Calculated properties

HSE06 predicts that AgBi3O6 (space group P2/m) has an atomic volume of 15 Å³/atom.
r2SCAN gives Cd1 S1 Se1 Zn1 (space group No. 186) an atomic volume of 24 Å³/atom.
r2SCAN gives Ba1 In2 O4 (space group No. 227) (external pressure of 4.5 GPa) an atomic volume of 16 Å³/atom. In the lab, Ba1 In2 O4 (P21/c) at ambient pressure shows a volume of 14.68 Å³/atom (diffraction).
LDA predicts that N1 Sn1 (space group No. 189) has an atomic volume of 14 Å³/atom.
PET-OMat-S (machine-learned potential) predicts that C14 zirconium dialuminide has an atomic volume of 18 Å³/atom.
r2SCAN predicts that ZnMg3S3Se (space group R3m) (+0.5% biaxial strain in the (11-20) plane) has an atomic volume of 23 Å³/atom.
GFN1-xTB (tight binding) predicts that B1 Ga3 P4 (space group No. 25) has an atomic volume of 20 Å³/atom.
HSE06 predicts that Mn2 Pd1 Pt1 (space group No. 123) (remark: not the ground state) has an atomic volume of 15 Å³/atom.
PET-OMat-S (machine-learned potential) gives Ag1 Ca2 In1 (space group No. 123) an atomic volume of 27 Å³/atom.
vdW-DF-cx predicts that Ca1 Ir1 Mn1 Si2 (space group No. 119) has an atomic volume of 16 Å³/atom.
BEEF-vdW predicts that NbRh (space group P4/mmm) has an atomic volume of 16 Å³/atom. Experiment gives NbRh (P4/mmm) a volume of 15.38 Å³/atom (diffraction).
r2SCAN+D3(BJ)-ATM gives caesium hexafluoroosmate(V) (space group No. 148) an atomic volume of 17 Å³/atom.